- PbB2Se4 [I422]: GGA-PBEsol lattice constant a 7.413 Å, lattice constant c 5.470 Å, density 6.019 g/cm³, mean distance to the nearest neighbour 2.221 Å
- Hf2GeSiO8 [I-4], +1.5% equibiaxial strain in (001), other strain components zero: SCAN mean electron effective mass 1.38 electron masses
- Ta3SBr7 [Cm], uniaxial strain ε = +3% along [010]: HSE06+D3(BJ) calculated band gap 1.58 eV
- AlSiO3 [P-31m], uniaxial strain ε = +1% along [1-100]: HSE lattice constant a 4.741 Å, lattice constant c 5.578 Å, density 3.173 g/cm³, mean distance to the nearest neighbour 1.706 Å, shortest distance from Si to its first shell of neighbours 1.659 Å, longest distance from Si to its first shell of neighbours 1.662 Å
- C6H6In2F2O4 [P-1], at 2 GPa: HSE06+D3 mean electron effective mass 0.87 electron masses
- In5GaS8 [I-4]: OFR2 density of states within about 0.4 eV of the Fermi level 0.258 states/eV per atom
- Li2Cu2O3 [I4_1/amd]: GGA-PBEsol volume 11.6 Å³ per atom
- Rb4K8SbAsBi2 [Imm2]: HSE calculated smallest direct gap 0.490 eV
- Pr2GeBr2 [P-3m1]: rev-vdW-DF2 density of states within about 0.2 eV of the Fermi level 2.911 states/eV per atom, spin polarisation near the Fermi level 92.01 %, largest spin moment on one atom 1.975 μB
- C6H21GaN3P [Cc]: HSE06+D3(BJ) (remark: doubtful: the cell isn't fully relaxed) calculated smallest direct gap 5.986 eV
- Y2WMoGe2C [Cm], ε = +3% along [001], all other strain components zero: GGA-PBEsol (remark: doubtful: the average over energy may be far from the value at the Fermi level itself, and can even change the other way) density of states within about 0.2 eV of the Fermi level 0.282 states/eV per atom
- Ba2HfOS3 [Immm], (001) in-plane biaxial strain of +0.5%: GGA-PBEsol energy relative to the unstrained cell 0.674 meV/atom, mean in-plane stress, positive in tension 0.989 GPa
- Sr2FeTaO6 [P4/mmm]: PET-OMat-S (machine-learned potential) shear modulus (Hill average) 91.67 GPa, Young's modulus (Hill average) 228.9 GPa, elastic constant C11 322.0 GPa, elastic constant C12 80.84 GPa, elastic constant C13 81.87 GPa, elastic constant C33 243.7 GPa
- GeAsSe [Pnna]: r²SCAN+D3(BJ) lattice constant a 5.083 Å, lattice constant b 10.18 Å, lattice constant c 11.89 Å, density 4.889 g/cm³, mean distance to the nearest neighbour 2.392 Å, shortest distance from Ge to its first shell of neighbours 2.356 Å [expt.: a = 5.062, b = 10.117, c = 11.687 Å (diffraction, on the paper's own axes), density 5.03 g/cm³ (X-ray density, X-ray diffraction)]
- Pb2Lu2O5 [P4/mmm]: r²SCAN formation energy -2.38 eV per atom
- Ca6W2N6O [R-3], under 3 GPa: HSE calculated smallest direct gap 2.447 eV, median energy of the optical transitions 6.348 eV
- rutile-type zirconia: GGA-PBEsol volume 12.7 Å³ per atom [expt.: ZrO2 (P21/c): volume 11.72 Å³/atom (diffraction)]
- FeCo2Pt [P4/mmm]: MACE-MPA-0 (machine-learned potential) elastic constant C44 129.2 GPa, Poisson's ratio (Hill average) 0.298, longitudinal speed of sound in a polycrystal 5.198 km/s, transverse speed of sound in a polycrystal 2.788 km/s, elastic Debye temperature 398.0 K
- Mg5Y [P4/mmm]: MEAM (force field) (remark: doubtful: it relaxed to a cell whose proportions differ from the given one's by over 8%) energy relative to the Cmmm structure 22.36 meV/atom
- RhPt8 [I4/mmm], -0.75% uniaxial strain along [001]: r²SCAN volume 15.1 Å³ per atom
- PdCr2Te4 [C2/m]: HSE (remark: not the ground state) net magnetic moment 0.88 μB per atom
- Al2B3As3Sb2 [Imm2]: PET-OMat-S (machine-learned potential) formation energy 0.18 eV per atom
- MnNi7 [Cmmm]: PET-OMat-S (machine-learned potential) shear modulus (Hill average) 88.84 GPa, Young's modulus (Hill average) 228.1 GPa, Poisson's ratio (Hill average) 0.284, longitudinal speed of sound in a polycrystal 5.791 km/s, transverse speed of sound in a polycrystal 3.182 km/s, elastic Debye temperature 474.6 K
- SrOsF6 [R-3], in the unit cell of BaOsF6: r²SCAN largest spin moment on one atom 1.214 μB
- LiCdInSe3 [Cm], +3% biaxial strain in the (010) plane: HSE mean electron effective mass 0.18 electron masses
- Mn3Ge [Pm-3m], uniaxial strain ε = +1.5% along [001]: TM density of states within about 0.2 eV of the Fermi level 1.027 states/eV per atom, mean Fermi velocity 2.059 10⁵ m/s, spin polarisation near the Fermi level 44.91 %, largest spin moment on one atom 1.831 μB [expt.: unstrained Mn3Ge (hexagonal, breathing kagome, P63/mmc): ordered moment 2.2 μB (for Mn, 10 K, polarized neutron diffraction)]
- CuTi2Te4 [C2/m]: GGA-PBEsol (remark: without LO-TO splitting) highest zone-center phonon frequency 263 cm⁻¹
- Sr3PtAl2InSb2 [Amm2]: GGA-PBEsol formation energy -0.73 eV per atom
- BaIn2B2O7 [Cmcm]: r²SCAN formation energy -2.41 eV per atom
- Y4SeO2 [R-3m], (11-20) in-plane biaxial strain of -0.5%: PET-OMat-S (machine-learned potential) energy relative to the unstrained cell 0.502 meV/atom, mean in-plane stress, positive in tension -0.842 GPa
- Pb5SnZnTe7 [R3m]: GFN1-xTB (tight binding) volume 28.6 Å³ per atom
- HfRh5 [Cmmm], +1% equibiaxial strain in (001), other strain components zero: PET-OMAD-S (machine-learned potential) energy relative to the unstrained cell 4.527 meV/atom, mean in-plane stress, positive in tension 4.943 GPa